Calculations on Ti3ZrSi3Ge in No. 6 (+2.4% biaxial strain in the (001) plane, other dimensions held) with LDA yield a N(E) within ~0.2 eV of EF of 0.332 states/eV per atom.
Calculations on Al2InN2As in No. 156 with r2SCAN yield a ρ of 4.749 g/cc, an average nearest-neighbor distance of 2.066 angstrom, an a-axis lattice constant of 3.515 angstrom, a lattice parameter c of 8.880 angstrom and a ⟨d⟩ from the N site to its 4 NNs of 2.103 angstrom.
Calculations on Pb3Zr2SnO9 in P4/mmm (at 4 GPa) with MS2 (remark: doubtful) yield a conduction-band effective mass of 0.27 m0.
With PET-OMat-S (machine-learned potential), we obtain for In2B3As2Sb3 in No. 8 a wavenumber of the lowest-lying optical phonon at the Brillouin zone centre (negative if imaginary) of 44.88 cm^-1.
Calculations on SnHf2Sr3O9 in No. 164 (+1.6% biaxial strain in the (0001) plane) with PET-OMAD-S (machine-learned potential) yield a volume per atom of 13.9 Å³/atom.
With r2SCAN, we obtain for ordered Sn0.5Si0.5O2 in No. 30 an a-axis lattice constant of 4.827 angstrom, a cell length b of 4.479 angstrom, a lattice parameter c of 5.447 angstrom, a ρ of 5.944 g/cc and an average nearest-neighbor distance of 1.777 angstrom.
With WC, we obtain for HfAl2CaO6 in No. 44 a conduction-band effective mass of 1.09 m0.
With PET-MAD-S 1.6 (machine-learned potential), we obtain for ordered Ge0.5Sn2.5C in No. 160 a volume per atom of 22.2 Å³/atom.
With PBE, we obtain for ordered SnSe0.75S0.25 in No. 221 (remark: doubtful: the gap is so narrow that the bands may be crossed or inverted) a calculated electronic band gap of 0.05 eV. Experiment gives SnSe0.75S0.25 (alloy, Pnma) a band gap of 0.94 eV (300 K).
Calculations on CoFeB2 in No. 31 (+2.4% shear strain between [001] and [100]) with PBE yield a N(E) within ~0.2 eV of EF of 0.602 states/eV per atom, a spin polarisation near the Fermi level of -66.06 %, a largest single-site spin moment (m_max) of 1.252 μB, an energy difference ΔE with respect to the unstrained lattice of 2.706 meV/atom and a shearing stress of 4.601 GPa.
With SevenNet-l3i5 (machine-learned potential), we obtain for CaZn5O6 in P-4m2 a Hill-averaged shear modulus GH of 22.87 GPa, a polycrystalline Young's modulus (Hill) of 64.47 GPa, a single-crystal elastic constant C11 of 186.2 GPa, a single-crystal elastic constant C12 of 66.54 GPa, a single-crystal elastic constant C13 of 107.1 GPa and a single-crystal elastic constant C33 of 133.8 GPa.
Calculations on a nanosheet of ordered Sn0.75Ge0.25S2 (+1% uniaxial strain along a shortest lattice vector) with HSE06 yield an ionization potential (IP) of 7.25 eV.
With PBEsol, we obtain for Ti2CuAl in P4/mmm (+1% biaxial strain in the (001) plane, other dimensions held) a N(E) within ~0.2 eV of EF of 0.996 states/eV per atom.
With PBEsol, we obtain for Sr2SO in P4/mmm (on the lattice of Ba2SO) a calculated electronic band gap of 2.03 eV.
With HSE06@PBE, we obtain for ordered Mg0.25Zn0.75O in No. 8 (at 7.5 GPa) a calculated minimum direct energy gap of 3.277 eV. Experimentally, Mg0.25Zn0.75O (alloy, wurtzite, P63mc) has a band gap of 3.8 eV (film, 300 K, optical absorption).
Calculations on BiAgBa in No. 194 with MACE-MPA-0 (machine-learned potential) yield a bulk modulus B of 29 GPa.
Calculations on HfZrPb2O6 in No. 25 (+2% biaxial strain in the (001) plane) with r2SCAN yield a conduction-band effective mass of 0.33 m0.
With r2SCAN, we obtain for AlGaB2N4 in No. 38 (+2% uniaxial strain along [100], other dimensions held) (remark: doubtful) a conduction-band effective mass of 0.58 m0.
Calculations on ordered ZnCl1.5Br0.5 in No. 187 with PBEsol (remark: without LO-TO splitting) yield a highest Γ-point phonon frequency of 300 cm^-1.
Calculations on Ti4SSe6Te in No. 156 (on the lattice of Hf4SSe6Te) with rev-vdW-DF2 (remark: doubtful) yield a N(E) within ~0.4 eV of EF of 0.371 states/eV per atom.
Calculations on ilmenite-type NaNbO3 in R-3 with HSE06@PBE yield a calculated electronic band gap of 6.05 eV. Measurements on NaNbO3 (Pbcm) find a band gap of 3.4 eV (photoconductivity).
With PBEsol, we obtain for Cs2GeCl3I3 in No. 160 (+1.5% uniaxial strain along [0001], other dimensions held) an energy difference ΔE with respect to the unstrained lattice of 0.105 meV/atom and a σ_uniaxial (tensile > 0) of 0.247 GPa.
With PBEsol, we obtain for Sn3SrBa2O9 in No. 123 (+3% biaxial strain in the (001) plane) a (001) out-of-plane strain of -1.546 %.
Calculations on Sn2NiPtZr2 in No. 160 with PBE yield an a-axis lattice constant of 4.444 angstrom, a lattice parameter c of 21.77 angstrom, a ρ of 9.012 g/cc and an average nearest-neighbor distance of 2.680 angstrom.
With r2SCAN, we obtain for GaIn3PAs3 in No. 25 (remark: doubtful: it includes the strain energy of another functional's geometry) a formation energy per atom of -0.39 eV per atom.
Calculations on ordered Zr0.25Ti0.75Re2 in No. 156 with PET-OMat-S (machine-learned potential) yield a volume per atom of 16.7 Å³/atom.
With PET-OMat-S (machine-learned potential), we obtain for AlCo6InN2 in P4/mmm a wavenumber of the lowest-lying optical phonon at the Brillouin zone centre (negative if imaginary) of 62.07 cm^-1.
Calculations on Cd2BaP2 in No. 164 (+1% biaxial strain in the (11-20) plane) with WC yield a harmonic average of the effective mass of holes over crystal directions of 0.117 m0.
Calculations on ordered Sn0.25Si0.75C in No. 156 (+1% biaxial strain in the (0001) plane) with PET-OMat-S (machine-learned potential) yield an energy difference ΔE with respect to the unstrained lattice of 3.140 meV/atom and an average in-plane normal stress (+ tensile, − compressive) of 4.119 GPa.
With r2SCAN+D3(BJ)-ATM, we obtain for K2S3 in No. 36 (-3% biaxial strain in the (001) plane) a calculated minimum direct energy gap of 1.591 eV.
With GFN1-xTB (tight binding), we obtain for 4H-Si in P63/mmc a wavenumber of the lowest-lying optical phonon at the Brillouin zone centre (negative if imaginary) of 76.21 cm^-1.
With MACE-MPA-0 (machine-learned potential), we obtain for ordered Ge0.25Sn0.75O2 in No. 65 a formation energy per atom of -1.79 eV per atom.